First-principles data

At the HSE06+D3(BJ) level, a neutral Zn vacancy (site 3 of 3) in CdZn3O4 (space group P3m1) (32-atom cell) shows a computed largest gap near EF of 1.136 eV, a computed HOMO-LUMO energy gap ΔEHL of 0.221 eV, a net μ_spin per cell of 2 Bohr magnetons and a largest local magnetic moment (spin contribution) of 0.415 Bohr magnetons. Experimentally, CdZn3O4 (alloy, P63mc) has a band gap of 2.46 eV (film, near-band-edge luminescence).
According to SCAN, a (001) thin film of GeO2 (germanium dioxide) (about 7 Å thick, with hafnium in place of the outermost germanium) has a CBM depth below vacuum of 2.24 eV.
According to PBE, a neutral vacant nitrogen site in WC-type niobium nitride (supercell size: 36 atoms, chemical potential limit: Nb-rich) has an E_f of 1.97 eV.
According to PET-OMAD-S+D3(BJ) (machine-learned potential), B3 aluminum phosphide has an atomic volume of 20.0 Å³ per atom.
At the PBEsol level, the (11-20) trigonal Ag1 Pd2 Sn2 surface (space group P3m1) (8.9 Å thick film) shows an avg. NN distance rNN of 2.679 Å, a film thickness measured between the outermost atomic centers of 6.915 Å and a shortest interatomic distance of 2.596 Å.
According to PBEsol, tetragonal Hf1 O8 Si2 Sn1 (space group I-4m2) has an effective mass of electrons of 0.42 mₑ.
At the PBE level, fluorine at the oxygen position in beta-TaNO (space group P21/c) (site fraction 1/8) shows a ΔE_sub of 0.62 eV.
According to revPBE+D3(BJ), the (001) surface of CaBi2 (space group Cmcm) (4.5 Å film) has a mean density of states in a window of roughly ±0.2 eV centred on EF of 0.800 states/eV per atom.